* Al2WO6 (space group P42/mnm), temperature: 300: Boltzmann equation in the hybrid HSE06 HSE06-BTE ⟨κl⟩ at room temperature 12.92 W/m·K, lattice contribution to the thermal conductivity at room temperature, minimized over direction (Boltzmann equation, HSE06 hybrid functional) 11.53 W/m·K, highest-to-lowest directional ratio of lattice thermal conductivity κl at room temperature obtained by solving the BTE with HSE06 1.18, mean relative phonon linewidth at room temperature (BTE, HSE06) 1.60 %, coherence fraction κC/κL at room temperature (HSE06, BTE) 5.00 %
* monoclinic Ba2TiO4, temperature: 300: Boltzmann equation in the hybrid HSE06 HSE06-BTE ⟨κl⟩ at room temperature 1.10 W/m·K, lattice contribution to the thermal conductivity at room temperature, minimized over direction (Boltzmann equation, HSE06 hybrid functional) 0.95 W/m·K, highest-to-lowest directional ratio of lattice thermal conductivity κl at room temperature obtained by solving the BTE with HSE06 1.38, mean fractional phonon linewidth ⟨Γ/ω⟩ at room temperature from HSE06 5.7 %, coherence fraction κC/κL at room temperature (HSE06, BTE) 34.62 %
* tetragonal KMgAs (space group P4/nmm), temperature: 300: Boltzmann equation in the hybrid HSE06 HSE06-BTE ⟨κl⟩ at room temperature 4.24 W/m·K, lattice contribution to the thermal conductivity at room temperature, minimized over direction (Boltzmann equation, HSE06 hybrid functional) 1.80 W/m·K, highest-to-lowest directional ratio of lattice thermal conductivity κl at room temperature obtained by solving the BTE with HSE06 3.04, mean relative phonon linewidth at room temperature (BTE, HSE06) 1.44 %, coherence fraction κC/κL at room temperature (HSE06, BTE) 1.95 %
* hexagonal ordered Ga0.75Al0.25N (space group P6_3mc), temperature: 300: Boltzmann equation in the hybrid HSE06 HSE06-BTE ⟨κl⟩ at room temperature 140.69 W/m·K, lattice contribution to the thermal conductivity at room temperature, minimized over direction (Boltzmann equation, HSE06 hybrid functional) 139.22 W/m·K, highest-to-lowest directional ratio of lattice thermal conductivity κl at room temperature obtained by solving the BTE with HSE06 1.03, mean relative phonon linewidth at room temperature (BTE, HSE06) 0.34 %, coherence fraction κC/κL at room temperature (HSE06, BTE) 0.29 %
* NaLiTa2O4 (space group P-3m1), temperature: 300: Boltzmann equation in the hybrid HSE06 HSE06-BTE ⟨κl⟩ at room temperature 26.24 W/m·K, mean fractional phonon linewidth ⟨Γ/ω⟩ at room temperature from HSE06 1.6 %, coherence fraction κC/κL at room temperature (HSE06, BTE) 0.59 %
* TaSbO5 (space group P-1), temperature: 300: Boltzmann equation in the hybrid HSE06 HSE06-BTE ⟨κl⟩ at room temperature 16.24 W/m·K, HSE06 lattice thermal conductivity along the least conductive direction at room temperature 12.5 W/m·K, highest-to-lowest directional ratio of lattice thermal conductivity κl at room temperature obtained by solving the BTE with HSE06 1.59, mean relative phonon linewidth at room temperature (BTE, HSE06) 1.00 %, coherence fraction κC/κL at room temperature (HSE06, BTE) 1.00 %
* CuMgVO4(OH) (space group P212121), temperature: 300: Boltzmann equation in the hybrid HSE06 (remark: without scattering by spins) HSE06-BTE ⟨κl⟩ at room temperature 2.28 W/m·K, lattice contribution to the thermal conductivity at room temperature, minimized over direction (Boltzmann equation, HSE06 hybrid functional) 1.74 W/m·K, highest-to-lowest directional ratio of lattice thermal conductivity κl at room temperature obtained by solving the BTE with HSE06 1.61
* orthorhombic ZnGeN2 (space group Pmc2_1), temperature: 300: Boltzmann equation in the hybrid HSE06 HSE06-BTE ⟨κl⟩ at room temperature 75.36 W/m·K, lattice contribution to the thermal conductivity at room temperature, minimized over direction (Boltzmann equation, HSE06 hybrid functional) 62.08 W/m·K, highest-to-lowest directional ratio of lattice thermal conductivity κl at room temperature obtained by solving the BTE with HSE06 1.42, mean relative phonon linewidth at room temperature (BTE, HSE06) 0.59 %, coherence fraction κC/κL at room temperature (HSE06, BTE) 0.18 %
* monoclinic Cu3In2CmO6 (space group C2/m), temperature: 300, grain: 50: Boltzmann equation in the hybrid HSE06 (remark: without scattering by spins) HSE06-BTE ⟨κl⟩ at room temperature 7.53 W/m·K, lattice contribution to the thermal conductivity at room temperature, minimized over direction (Boltzmann equation, HSE06 hybrid functional) 6.35 W/m·K, highest-to-lowest directional ratio of lattice thermal conductivity κl at room temperature obtained by solving the BTE with HSE06 1.45, directionally averaged HSE06 κL at room temperature with 50 nm grains 3.8 W/m·K
* wurtzite ZnO (space group P6_3mc), temperature: 300: Boltzmann equation in the hybrid HSE06 HSE06-BTE ⟨κl⟩ at room temperature 56.71 W/m·K, lattice contribution to the thermal conductivity at room temperature, minimized over direction (Boltzmann equation, HSE06 hybrid functional) 55.74 W/m·K, highest-to-lowest directional ratio of lattice thermal conductivity κl at room temperature obtained by solving the BTE with HSE06 1.05, mean relative phonon linewidth at room temperature (BTE, HSE06) 0.90 %, coherence fraction κC/κL at room temperature (HSE06, BTE) 0.16 %; vs experimental value: thermal conductivity = 54 W/(m K) (300 K, handbook value)
* orthorhombic AlGePN4 (space group I2_12_12_1), temperature: 300: Boltzmann equation in the hybrid HSE06 HSE06-BTE ⟨κl⟩ at room temperature 72.78 W/m·K, lattice contribution to the thermal conductivity at room temperature, minimized over direction (Boltzmann equation, HSE06 hybrid functional) 65.04 W/m·K, highest-to-lowest directional ratio of lattice thermal conductivity κl at room temperature obtained by solving the BTE with HSE06 1.18, mean relative phonon linewidth at room temperature (BTE, HSE06) 0.29 %, coherence fraction κC/κL at room temperature (HSE06, BTE) 0.25 %
* ScIn(PO4)2 (space group I-4m2), temperature: 300: Boltzmann equation in the hybrid HSE06 HSE06-BTE ⟨κl⟩ at room temperature 7.75 W/m·K, lattice contribution to the thermal conductivity at room temperature, minimized over direction (Boltzmann equation, HSE06 hybrid functional) 7.11 W/m·K, highest-to-lowest directional ratio of lattice thermal conductivity κl at room temperature obtained by solving the BTE with HSE06 1.27, mean relative phonon linewidth at room temperature (BTE, HSE06) 1.53 %, coherence fraction κC/κL at room temperature (HSE06, BTE) 4.95 %
* schiavinatoite (NbBO4), temperature: 300: Boltzmann equation in the hybrid HSE06 HSE06-BTE ⟨κl⟩ at room temperature 40.49 W/m·K, HSE06 lattice thermal conductivity along the least conductive direction at room temperature 36.0 W/m·K, highest-to-lowest directional ratio of lattice thermal conductivity κl at room temperature obtained by solving the BTE with HSE06 1.37, mean relative phonon linewidth at room temperature (BTE, HSE06) 0.62 %, coherence fraction κC/κL at room temperature (HSE06, BTE) 1.27 %
* rhombohedral MnCN2 (space group R-3m), temperature: 300: Boltzmann equation in the hybrid HSE06 (remark: without scattering by spins) HSE06-BTE ⟨κl⟩ at room temperature 7.92 W/m·K, lattice contribution to the thermal conductivity at room temperature, minimized over direction (Boltzmann equation, HSE06 hybrid functional) 6.96 W/m·K, highest-to-lowest directional ratio of lattice thermal conductivity κl at room temperature obtained by solving the BTE with HSE06 1.42
* orthorhombic HfSnO4 (space group Cmmm), temperature: 300, grain: 20: Boltzmann equation in the hybrid HSE06 HSE06-BTE ⟨κl⟩ at room temperature 33.68 W/m·K, lattice contribution to the thermal conductivity at room temperature, minimized over direction (Boltzmann equation, HSE06 hybrid functional) 25.49 W/m·K, highest-to-lowest directional ratio of lattice thermal conductivity κl at room temperature obtained by solving the BTE with HSE06 1.88, mean relative phonon linewidth at room temperature (BTE, HSE06) 1.03 %, coherence fraction κC/κL at room temperature (HSE06, BTE) 0.95 %, directionally averaged HSE06 κL at room temperature with 20 nm grains 9.7 W/m·K
* monoclinic BaCu2O4 (space group C2/m), temperature: 300: Boltzmann equation in the hybrid HSE06 HSE06-BTE ⟨κl⟩ at room temperature 9.35 W/m·K, lattice contribution to the thermal conductivity at room temperature, minimized over direction (Boltzmann equation, HSE06 hybrid functional) 1.50 W/m·K, highest-to-lowest directional ratio of lattice thermal conductivity κl at room temperature obtained by solving the BTE with HSE06 16.34, mean relative phonon linewidth at room temperature (BTE, HSE06) 2.45 %, coherence fraction κC/κL at room temperature (HSE06, BTE) 5.47 %
* SiB2O5 (space group P21), temperature: 300: Boltzmann equation in the hybrid HSE06 HSE06-BTE ⟨κl⟩ at room temperature 20.55 W/m·K, HSE06 lattice thermal conductivity along the least conductive direction at room temperature 14.2 W/m·K, highest-to-lowest directional ratio of lattice thermal conductivity κl at room temperature obtained by solving the BTE with HSE06 2.04, mean relative phonon linewidth at room temperature (BTE, HSE06) 0.49 %, coherence fraction κC/κL at room temperature (HSE06, BTE) 1.88 %
* rhombohedral Ge2SiAs (space group R-3m), temperature: 300: Boltzmann equation in the hybrid HSE06+D3 (remark: without scattering by electrons, k-mesh untested) HSE06-BTE ⟨κl⟩ at room temperature 29.90 W/m·K, lattice contribution to the thermal conductivity at room temperature, minimized over direction (Boltzmann equation, HSE06 hybrid functional) 10.53 W/m·K, highest-to-lowest directional ratio of lattice thermal conductivity κl at room temperature obtained by solving the BTE with HSE06 3.76
* hexagonal ordered NaTa0.5Nb0.5O2 (space group P-6m2), temperature: 300: Boltzmann equation in the hybrid HSE06 HSE06-BTE ⟨κl⟩ at room temperature 33.60 W/m·K, mean fractional phonon linewidth ⟨Γ/ω⟩ at room temperature from HSE06 0.9 %, coherence fraction κC/κL at room temperature (HSE06, BTE) 0.42 %
* monoclinic Li6C3Cl2 (space group P2_1/c), temperature: 300: Boltzmann equation in the hybrid HSE06 HSE06-BTE ⟨κl⟩ at room temperature 2.13 W/m·K, lattice contribution to the thermal conductivity at room temperature, minimized over direction (Boltzmann equation, HSE06 hybrid functional) 1.92 W/m·K, highest-to-lowest directional ratio of lattice thermal conductivity κl at room temperature obtained by solving the BTE with HSE06 1.21, mean relative phonon linewidth at room temperature (BTE, HSE06) 7.13 %, coherence fraction κC/κL at room temperature (HSE06, BTE) 32.87 %
* rhombohedral Al2O3 (space group R3m), temperature: 300, grain: 1: Boltzmann equation in the hybrid HSE06 HSE06-BTE ⟨κl⟩ at room temperature 16.87 W/m·K, lattice contribution to the thermal conductivity at room temperature, minimized over direction (Boltzmann equation, HSE06 hybrid functional) 16.64 W/m·K, highest-to-lowest directional ratio of lattice thermal conductivity κl at room temperature obtained by solving the BTE with HSE06 1.04, mean relative phonon linewidth at room temperature (BTE, HSE06) 2.18 %, coherence fraction κC/κL at room temperature (HSE06, BTE) 3.00 %, average lattice thermal conductivity at room temperature for a grain size of 1 nm (BTE, HSE06) 2.45 W/m·K; vs experimental value: Al2O3 (alumina): thermal conductivity = 36 W/(m K) (ceramic, 300 K)
* monoclinic CaPt2SnO6 (space group P2/m), temperature: 300: Boltzmann equation in the hybrid HSE06 HSE06-BTE ⟨κl⟩ at room temperature 30.42 W/m·K, HSE06 lattice thermal conductivity along the least conductive direction at room temperature 24.63 W/m·K, lattice thermal conductivity anisotropy κ_max/κ_min at room temperature (HSE06) 1.4, mean fractional phonon linewidth ⟨Γ/ω⟩ at room temperature from HSE06 0.9 %, coherence fraction κC/κL at room temperature (HSE06, BTE) 0.66 %
* orthorhombic AlV3O6F2 (space group Pmma), temperature: 300: Boltzmann equation in the hybrid HSE06 (remark: without scattering by spins) HSE06-BTE ⟨κl⟩ at room temperature 18.55 W/m·K, HSE06 lattice thermal conductivity along the least conductive direction at room temperature 3.51 W/m·K, lattice thermal conductivity anisotropy κ_max/κ_min at room temperature (HSE06) 9
* orthorhombic Cs2CuTaSe4 (space group Fddd), temperature: 300: Boltzmann equation in the hybrid HSE06 HSE06-BTE ⟨κl⟩ at room temperature 0.38 W/m·K, lattice contribution to the thermal conductivity at room temperature, minimized over direction (Boltzmann equation, HSE06 hybrid functional) 0.20 W/m·K, highest-to-lowest directional ratio of lattice thermal conductivity κl at room temperature obtained by solving the BTE with HSE06 3.59, mean fractional phonon linewidth ⟨Γ/ω⟩ at room temperature from HSE06 6.2 %, relative coherence contribution to the lattice thermal conductivity at room temperature (HSE06) 26 %
* monoclinic LaRh3O6 (space group C2/m), temperature: 300: Boltzmann equation in the hybrid HSE06 HSE06-BTE ⟨κl⟩ at room temperature 23.04 W/m·K, lattice contribution to the thermal conductivity at room temperature, minimized over direction (Boltzmann equation, HSE06 hybrid functional) 7.73 W/m·K, highest-to-lowest directional ratio of lattice thermal conductivity κl at room temperature obtained by solving the BTE with HSE06 4.70, mean relative phonon linewidth at room temperature (BTE, HSE06) 0.66 %, coherence fraction κC/κL at room temperature (HSE06, BTE) 1.37 %
* orthorhombic Na2NiO2 (space group Immm), temperature: 300: Boltzmann equation in the hybrid HSE06 HSE06-BTE ⟨κl⟩ at room temperature 21.31 W/m·K, HSE06 lattice thermal conductivity along the least conductive direction at room temperature 9.37 W/m·K, lattice thermal conductivity anisotropy κ_max/κ_min at room temperature (HSE06) 4.8, mean fractional phonon linewidth ⟨Γ/ω⟩ at room temperature from HSE06 1.6 %, coherence fraction κC/κL at room temperature (HSE06, BTE) 1.23 %
* monoclinic CrVO2(OH)2 (space group C2/m), temperature: 300: Boltzmann equation in the hybrid HSE06+D3 (remark: without scattering by spins) HSE06-BTE ⟨κl⟩ at room temperature 67.03 W/m·K, lattice contribution to the thermal conductivity at room temperature, minimized over direction (Boltzmann equation, HSE06 hybrid functional) 34.85 W/m·K, highest-to-lowest directional ratio of lattice thermal conductivity κl at room temperature obtained by solving the BTE with HSE06 2.49
* hexagonal ordered BiTa1.5Nb1.5S6 (space group P-62m), temperature: 300: Boltzmann equation in the hybrid HSE06 (remark: k-mesh untested) HSE06-BTE ⟨κl⟩ at room temperature 8.22 W/m·K, lattice contribution to the thermal conductivity at room temperature, minimized over direction (Boltzmann equation, HSE06 hybrid functional) 2.67 W/m·K, highest-to-lowest directional ratio of lattice thermal conductivity κl at room temperature obtained by solving the BTE with HSE06 4.12
* MgBeMn2Al4Mo3O16 (space group P3m1), temperature: 300: Boltzmann equation in the hybrid HSE06 (remark: without scattering by spins) HSE06-BTE ⟨κl⟩ at room temperature 12.40 W/m·K, lattice contribution to the thermal conductivity at room temperature, minimized over direction (Boltzmann equation, HSE06 hybrid functional) 8.76 W/m·K, highest-to-lowest directional ratio of lattice thermal conductivity κl at room temperature obtained by solving the BTE with HSE06 1.62
* NaLiBaGa2O2N2 (space group P2/m), temperature: 300: Boltzmann equation in the hybrid HSE06 HSE06-BTE ⟨κl⟩ at room temperature 5.32 W/m·K, lattice contribution to the thermal conductivity at room temperature, minimized over direction (Boltzmann equation, HSE06 hybrid functional) 3.24 W/m·K, highest-to-lowest directional ratio of lattice thermal conductivity κl at room temperature obtained by solving the BTE with HSE06 2.85, mean relative phonon linewidth at room temperature (BTE, HSE06) 1.50 %, coherence fraction κC/κL at room temperature (HSE06, BTE) 5.00 %
* zinc-blende MgTe, temperature: 300: Boltzmann equation in the hybrid HSE06 HSE06-BTE ⟨κl⟩ at room temperature 17.78 W/m·K, lattice contribution to the thermal conductivity at room temperature, minimized over direction (Boltzmann equation, HSE06 hybrid functional) 17.78 W/m·K, highest-to-lowest directional ratio of lattice thermal conductivity κl at room temperature obtained by solving the BTE with HSE06 1.00, mean relative phonon linewidth at room temperature (BTE, HSE06) 0.84 %, coherence fraction κC/κL at room temperature (HSE06, BTE) 0.66 %
* cubic ordered BeSe0.25S0.75 (space group P-43m), temperature: 300: Boltzmann equation in the hybrid HSE06 HSE06-BTE ⟨κl⟩ at room temperature 78.06 W/m·K, HSE06 lattice thermal conductivity along the least conductive direction at room temperature 78.0 W/m·K, highest-to-lowest directional ratio of lattice thermal conductivity κl at room temperature obtained by solving the BTE with HSE06 1.00, mean relative phonon linewidth at room temperature (BTE, HSE06) 0.29 %, coherence fraction κC/κL at room temperature (HSE06, BTE) 0.42 %